Simulation summary

crystal; space group; case; experiment; theory; volume per atom [Å^3/atom]
In5ZrMg2; C222; -; -; vdW-DF2; 26.5
B2 barium telluride; -; at 6 GPa; BaTe (Fm-3m) at ambient pressure: volume 42.62 Å³/atom (diffraction); r2SCANh; 33.4
2H-tin disulfide; -; -; -; vdW-DF-C09; 22.4
ZrPSe; Immm; -; -; r2SCAN; 19.4
PtSrTeO6; P312; -; -; vdW-DF3-opt1; 14.2
RuTiCN; I-4m2; -; -; PET-MAD-S 1.6 (machine-learned potential); 9.8
GaBN2; P-4m2; -; -; mBEEF; 8.4
Au2RbK3Sb2; Pm; -; -; HISS; 35.4